Computed values

SrTeO4 in Pbcn | MACE-MPA-0 (machine-learned potential) | volume 16.0 Å³/atom [measured: volume 15.40 Å³/atom (295 K, diffraction)]
Al4 Ga1 In1 Sb6 in P1, #1, neutral vacant antimony site (site 5 of 6), 24-atom supercell | DD-RSH-CAM (remark: doubtful) | net spin moment of the cell 0.000 μB | largest spin moment on one atom 0.000 μB
Ge1 Mg4 Rh2 Sn1 in P6̄m2, #187, (112̄0) facet, 11.0-Å-thick slab | PET-OMat-S (machine-learned potential) | surface energy 0.95 J/m2
Lu1 O6 Pb2 Sb1 in C2/m, #12, neutral lutetium antisite on the lead site, 30-atom cell, chemical potentials of the pure elements | DFT-PBEsol | formation energy -3.52 eV
Au2 Mo1 in Cmcm, #63 | DFT-PBEsol | density of states within about 0.4 eV of the Fermi level 0.825 states/eV per atom
Hf2SnGeO8 in Pmmm, N substituting for O (next to 1 Hf and 2 Sn), 1 in 24 | BLYP | calculated widest gap near the Fermi level 0.883 eV | calculated gap between filled and empty levels 0.883 eV
Ru4CuAl5 in P4/m, (110) surface, 9.3 Å film | r2SCAN+SOC | work function 4.31 eV
Be1 Se1 Te2 Zn2 in Cm, #8 | DFT-PBEsol | formation energy -0.43 eV/atom
Mg5 Sb1 in Cmmm, #65 | DFT-PBEsol | density of states within about 0.2 eV of the Fermi level 0.411 states/eV per atom
Ge1 Ir1 Y1 in Pnma, #62, (010) facet, 4.3-Å-thick slab | rev-vdW-DF2 (remark: doubtful: it includes the strain energy of another functional's geometry) | surface energy 1.54 J/m2
Al1 Ga2 Li3 O6 in C2/m, #12, nickel-on-lithium substitution (site 2 of 2), 1 of 12 replaced | DFT-PBEsol | net spin moment of the cell 1.002 μB | largest spin moment on one atom 0.898 μB
Br1 Cl1 Zr1 in R3m, #160, two-dimensional crystal, 4 layers thick | r2SCAN+D3(BJ) | cleavage energy 0.33 J/m2
Ba1 Pd6 Si4 in P6̄m2, #187 | DFT-PBEsol | density of states within about 0.4 eV of the Fermi level 0.423 states/eV per atom
ilmenite-type CuVO3 in R-3 | TASK | electron effective mass 1.64 m_e
MoRh4 in I4/m, (110) surface, 4.3 Å film | rev-vdW-DF2 (remark: doubtful: it includes the strain energy of another functional's geometry) | surface energy 3.01 J/m2
Ge1 Sc1 Te1 in P4/nmm, #129, (100) facet, 17.2-Å-thick slab | DFT-r2SCAN | surface energy 0.94 J/m2
ZnInAsTe in R3m, (11-20) surface, 10.7 Å film | r2SCAN+rVV10 | calculated band gap 1.14 eV
Be2 P4 Si1 Sn1 in I4̄, #82, gallium-on-silicon substitution, 1 of 5 replaced | DFT-r2SCAN | substitution energy 0.57 eV
Mg2 Ti1 Zr2 in I4/mmm, #139, (110) facet, 6.4-Å-thick slab | DFT-PBEsol | work function 3.67 eV
Hf2 S3 Se5 Zr2 in Pm, #6, titanium-on-zirconium substitution (next to 1 S and 5 Se), 1 of 4 replaced | r2SCAN+D3(BJ) | calculated widest gap near the Fermi level 0.512 eV | calculated gap between filled and empty levels 0.512 eV
Pb2 S1 Se1 in Pmmm, #47, chlorine-on-selenium substitution (site 2 of 2), 1 of 6 replaced | DFT-HSE06 | substitution energy 0.06 eV
Si6 Ta1 V1 W1 in Fmm2, #42, (010) facet, 11.9-Å-thick slab | DFT-PBEsol | work function 4.32 eV
B2 Co1 La1 Ru1 in I4̄m2, #119, (100) facet, 11.3-Å-thick slab | DFT-HSE06 | work function 3.99 eV
Mg5AgSn4 in P4/mmm, (110) surface, 7.0 Å film | DFT-r2SCAN | mean distance to the nearest neighbour 3.039 Å | distance between the film's outermost nuclei 5.032 Å | shortest distance between two atoms 2.755 Å
Ag5 Zr3, (110)-oriented film, ~7 Å thick, outermost Ag replaced by Mg | DFT-r2SCAN | work function 4.07 eV
rock-salt radium oxide | DFT-r2SCAN | calculated smallest direct gap 2.251 eV
Bi1 In1 Sn1 in P3m1, #156 | r2SCAN+SOC | density of states within about 0.2 eV of the Fermi level 0.506 states/eV per atom | mean Fermi velocity 10.49 10⁵ m/s
Ga3 Zr5, (101)-oriented film, thickness ≈ 7 Å | DFT-r2SCAN | density of states within about 0.2 eV of the Fermi level 1.182 states/eV per atom
VCr5 in Cmmm, neutral Cr vacancy (next to 8 Cr), 24-atom cell, V-rich | DFT-HSE06 (remark: doubtful: it includes the strain energy of another functional's geometry) | formation energy 4.15 eV
LaFeAl11 in P-1, neutral La-on-Al antisite (next to 8 Al and 1 Fe), 26-atom cell | TASK | density of states within about 0.4 eV of the Fermi level 0.417 states/eV per atom
Rh5 Sb4 Sr2 in Fmmm, #69, tin-on-antimony substitution, 1 of 12 replaced | DFT-HSE06 (remark: doubtful: it includes the strain energy of another functional's geometry) | substitution energy 0.05 eV
rubidium hexaiodopalladate(IV) in I4/m, #87, (101) facet, 19.0-Å-thick slab | LAK | ionization potential 5.77 eV